Benchmark for C8H5Br3FNO (P-1)

Volume: calculated: r2SCAN+rVV10 13.17 Å³/atom | expt.: 14.17 Å³/atom (296 K, diffraction)